triclinic TiCu2BaTe3Se (#1) | PET-OMat-S (machine-learned potential) (remark: without LO-TO splitting) | highest phonon wavenumber at q = 0 (without LO–TO splitting): 299 cm⁻¹
delafossite AlCuO2 (#166) | HISS (remark: without LO-TO splitting) | highest phonon wavenumber at q = 0 (without LO–TO splitting): 800 cm⁻¹; vs observed: highest zone-centre phonon = 767.2 cm⁻¹ (rhombohedral delafossite, Raman spectroscopy)
rhombohedral ZnYAsO (#166) | DFT-PBEsol (remark: without LO-TO splitting) | highest phonon wavenumber at q = 0 (without LO–TO splitting): 453 cm⁻¹
cubic ZnCuTiMg (#216) | DFT-PBEsol (remark: without LO-TO splitting) | highest phonon wavenumber at q = 0 (without LO–TO splitting): 293 cm⁻¹